C4H10ClNO3 (P21): calculated and measured properties

Volume
- measured: 10.24 Å³/atom (150 K, diffraction)
- calculated, r2SCAN+rVV10: 9.85 Å³/atom